ordered HgS0.5Te0.5 (space group I-42d) by r2SCAN meta-GGA (remark: doubtful) -> formation energy from the elements -0.2 eV atom⁻¹
B20 CoSi (space group P213), -1.5% uniaxial strain along [111] by GFN1-xTB (tight binding) -> strain energy Es 1.515 meV atom⁻¹, uniaxial stress σ (positive in tension) -2.816 GPa
Sn3GeS2Se6 (space group P3m1) by DFT-LDA (remark: without LO-TO splitting) -> highest optical phonon frequency at Γ 323 1/cm
ZnMoO4 (space group P2/c), +3% uniaxial strain along [001] by r2SCAN+D3(BJ)-ATM -> average volume per atom 11 Å3/atom [measured: unstrained ZnMoO4 (P-1): volume 14.27 Å³/atom (diffraction)]
titanium tantalum silicide TiTa3Si2 (space group Fmm2), under biaxial strain of +1.5% in the (001) plane by HSE06 hybrid DFT -> N(E) within ~0.2 eV of EF 0.444 states/eV per atom, strain energy Es 9.554 meV atom⁻¹, average in-plane stress (tensile positive) 6.240 GPa
cadmium mercury zinc sulfide CdHgZn2S4 (space group I-4), at the lattice parameters of CdHgZn2Se4 by PET-OMAD-S (machine-learned potential) -> min. optical phonon freq. at Γ (imag. as negative) 47.52 1/cm
sodium copper carbide NaCuC2 (space group P4/mmm) by DFT (PBEsol) -> G_Hill 22.89 GPa, VRH-averaged elastic modulus E 58.95 GPa, single-crystal elastic constant C11 42.84 GPa, single-crystal elastic constant C12 14.55 GPa, single-crystal elastic constant C13 3.32 GPa
strontium magnesium silicide SrMg3Si2 (space group Pn-3m) by LMBJ (remark: doubtful: the gap is so narrow that the bands may be inverted) -> reciprocal of the direction-averaged inverse hole effective mass 1.853 mₑ
In3Ga3Sb5As (space group P3m1) by DFT (PBEsol) -> G_Hill 24.49 GPa, VRH-averaged elastic modulus E 62.84 GPa, single-crystal elastic constant C11 83.83 GPa, single-crystal elastic constant C12 31.72 GPa, single-crystal elastic constant C13 27.77 GPa, single-crystal elastic constant C33 92.05 GPa
Au-Cu compound Au3Cu (space group I4/mmm) by DFT (PBEsol) (remark: without LO-TO splitting) -> highest optical phonon frequency at Γ 165 1/cm
potassium titanium fluoride KTiF5 (space group Immm) by DFT (PBEsol) -> ΘD (elastic) 285.5 K
strontium aluminum niobium oxide Sr2AlNbO6 (space group I4/m), -2.4% [110] uniaxial strain by DFT (PBEsol) (remark: without LO-TO splitting) -> highest optical phonon frequency at Γ 850 1/cm
La-Pd-In compound LaPdIn3 (space group I4mm) by DFT-LDA -> N(E) within ~0.2 eV of EF 0.496 states/eV per atom
potassium platinum telluride K2PtTe2 (space group Cmc2_1) by DFT (PBEsol) (remark: doubtful) -> reciprocal of the direction-averaged inverse hole effective mass 1.600 mₑ
NH4At (space group Imm2), under biaxial strain of +1% in the (001) plane by r2SCAN meta-GGA -> lattice parameter a 5.444 angstrom, lattice constant b 7.501 angstrom, density ρ 3.619 g/cm3, mean nearest-neighbor separation 1.298 angstrom, distance from astatine to the closest atom in its first coordination shell 2.650 angstrom, longest At bond length in the first coordination shell 2.946 angstrom
TiWS2Te2 (space group P-6m2) by DFT-LDA -> min. optical phonon freq. at Γ (imag. as negative) 34.50 1/cm